When monoclinic Fe3Li3Se4 in Cm (on the lattice of Fe3Cu3Se4) is calculated with GGA-PBE, the net spin moment is 0.8 μB/atom.
When monoclinic Sn2Ge3SiN8 in Pm (+1% biaxial strain in the (001) plane) is calculated with GGA-PBE, the maximum distance from Sn to its first-shell neighbors is 2.111 angstrom and the strain perpendicular to the (001) plane is -0.674 %.
We ran GGA-PBEsol on orthorhombic Co2NiCu2 in Imm2 (+0.5% biaxial strain in the (010) plane) and found that its length of lattice vector a is 2.462 angstrom, its unit cell dimension b is 3.565 angstrom, its lattice parameter c is 12.30 angstrom, its crystallographic density Dx is 9.339 g/cc, its mean distance to the closest neighbouring atom is 2.441 angstrom and its shortest Cu–X distance (X in the first shell) is 2.439 angstrom.
When a nanosheet of SiP (+1% biaxial strain in its plane) is calculated with r²SCAN, the electron effective mass m* is 0.27 m0.
We ran GGA-PBE on orthorhombic WNbO4 in Cmmm (on the lattice of WVO4) and found that its mean distance to the closest neighbouring atom is 1.947 angstrom and its Nb-site bond length averaged over the 6 nearest neighbours is 2.006 angstrom.
We ran MACE-MPA-0 (machine-learned potential) on tetragonal InAgO in P4/mmm and found that its volume per atom is 17 Å^3/atom.
We ran GGA-PBEsol on orthorhombic TaW in Cmmm (-1.5% uniaxial strain along [001]) and found that its calculated band gap is 0.0 eV.
We ran RPBE on a nanosheet of TaNBr and found that its DOS within ~0.2 eV of EF is 1.064 states/eV per atom.
When stannite-type Cu2CdSnS4 (-2.4% biaxial strain in the (001) plane) is calculated with SevenNet-l3i5 (machine-learned potential), the volume per atom is 21 Å^3/atom.
As measured, MgZnO2 (alloy, P63mc) has a band gap of 4.5 eV (film). When monoclinic MgZnO2 in Cm (+4.5% uniaxial strain along [010], other dimensions held) is calculated with BLYP, the calculated band gap is 1.9 eV.
We ran LDA on cubic Al4PN3 in P-43m and found that its crystallographic density Dx is 3.048 g/cc, its mean distance to the closest neighbouring atom is 1.976 angstrom, its length of lattice vector a is 4.619 angstrom and its Al-site bond length averaged over the 4 nearest neighbours is 2.006 angstrom.
We ran PW91 on hexagonal ZnY2SnS6 in P-6m2 (remark: doubtful: it includes the strain energy of another functional's geometry) and found that its formation enthalpy is -1.1 eV/atom.
We ran LDA on tetragonal Zr2Pd3AlCl2 in I-4m2 (at 1 GPa) and found that its calculated band gap is 0.0 eV.
We ran HSE06@PBE on a nanosheet of SnS2 and found that its IP is 7.4 eV.
We ran GGA-PBE on hexagonal Sc2TlBi3 in P-6m2 and found that its volume per atom is 31 Å^3/atom.
In the lab, unstrained AlN (P63mc) shows a volume of 10.43 Å³/atom (diffraction). We ran MEAM (force field) on wurtzite AlN in P63mc (-1.5% uniaxial strain along [11-20]) and found that its volume per atom is 10 Å^3/atom.
When tetragonal Cd2STe in P-4m2 (+1% biaxial strain in the (110) plane) is calculated with PET-OMat-S (machine-learned potential), the volume per atom is 31 Å^3/atom.
We ran LAK on trigonal GeTiCSn in P3m1 and found that its DOS within ~0.2 eV of EF is 0.640 states/eV per atom.
We ran GGA-PBEsol on a nanosheet of CoBrCl and found that its work function Φ is 5.8 eV.
We ran r²SCAN on monoclinic SnGe2Se3 in Cm and found that its formation enthalpy is -0.2 eV/atom.
When orthorhombic TaTiSi2 in Cmmm (-1% biaxial strain in the (001) plane) is calculated with PET-OMat-S (machine-learned potential), the strain energy per atom is 1.755 meV atom⁻¹ and the average in-plane stress (tensile positive) is -1.911 GPa.
We ran LDA on orthorhombic Tl2Ga2SeTe3 in Fmm2 (+2% biaxial strain in the (100) plane, other dimensions held) and found that its strain energy per atom is 4.702 meV atom⁻¹ and its average in-plane stress (tensile positive) is 1.272 GPa.
Experimentally, Ca3BN3 (P4/mmm) has a volume of 14.78 Å³/atom (diffraction). When tetragonal Ca3BN3 in P4/mmm is calculated with PET-OMat-S (machine-learned potential), the volume per atom is 15 Å^3/atom.
When TbNiSn in Pnma is calculated with GGA-PBE, the formation enthalpy is -0.7 eV/atom.